GFN1-xTB (tight binding) run on trigonal ordered InP0.5As0.5 [#156], -1% uniaxial strain along [0001] finished: atomic volume = 27.2 Å3/atom
PBE+D3(BJ) run on rhombohedral InBPSb [#160], at 3 GPa finished: lowest zone-center optical phonon frequency (negative if imaginary) = 60.05 cm⁻¹
hybrid DFT (HSE06) run on cadmium chloride (CdCl2), 2D form, +2% biaxial strain in its plane finished: calculated band-gap energy = 5.46 eV
DFT (PBE) run on rhombohedral Al2GaScO6 [#146], +4.5% biaxial strain in the (0001) plane (remark: without LO-TO splitting) finished: top zone-centre optical mode = 618 cm⁻¹
DFT (PBE) run on rhombohedral TaLaBa2O6 [#148], +1.5% biaxial strain in the (0001) plane finished: conduction-band effective mass = 0.80 m_e
DFT (PBEsol) run on monoclinic ordered Sn0.5Si0.5O2 [#3] finished: calculated minimum direct energy gap = 2.680 eV
PBE+D3(BJ) run on FeOCl-type titanium nitride bromide, +0.75% biaxial strain in the (001) plane finished: unit-cell parameter a = 3.372 Å, lattice parameter b = 3.954 Å, lattice constant c = 8.217 Å, density = 4.297 g/cm^3, mean nearest-neighbor separation = 2.207 Å, shortest Ti nearest-neighbour distance = 2.009 Å; vs experiment: TiNBr (Pmmn): a = 3.927, b = 3.349, c = 8.332 Å (on the paper's own axes)
PBE+D3(BJ) run on orthorhombic tin monoxide (SnO) [#31], +2% uniaxial strain along [001], other dimensions held finished: calculated band-gap energy = 1.33 eV; vs experiment: unstrained SnO (P4/nmm): band gap = 0.7 eV (indirect, optical absorption)